DFT results

YbTaO4 (C2/c); r2SCAN; ΔH_f: -3.4 eV per atom
Ca3(PO4)2 (R-3m); r2SCAN; atomic volume: 11 Å³ per atom [expt.: volume = 11.42 Å³/atom (diffraction)]
tetragonal NaMn2F5 (P-42m); r2SCAN; spin polarisation of the current along its most favourable direction: 0.0 %; maximum altermagnetic spin splitting: 0.00 eV; average altermagnetic spin splitting: 0.000 eV; energy of the lowest non-altermagnetic order relative to the lowest altermagnetic order: -0.3 meV per magnetic atom
Na2LiAgF6 (Fm-3m); r2SCAN; ΔH_f: -2.2 eV per atom
tetragonal AcMnGe (I41md); r2SCAN; maximum magnetic moment on an individual atom: 3.93 Bohr magnetons; saturation magnetization: 0.00 T; E(lowest non-FM order) − E(FM): -10 meV per magnetic atom
tetragonal ZnFeI2F2 (I4122); r2SCAN+U; maximum magnetic moment on an individual atom: 3.35 Bohr magnetons; saturation magnetization: 0.00 T; E(lowest non-FM order) − E(FM): -9 meV per magnetic atom
orthorhombic V2Be2SiB (Cmcm); r2SCAN; density ρ: 4.60 g/cm³; energy above the convex hull of competing phases: 185 meV atom⁻¹; energy of cohesion: 4.99 eV per atom; D(E_F): 0.34 per eV per atom
monoclinic Mn2Mo2O7F2 (P2/m); r2SCAN+U; density ρ: 4.14 g/cm³; energy above the convex hull of competing phases: 71 meV atom⁻¹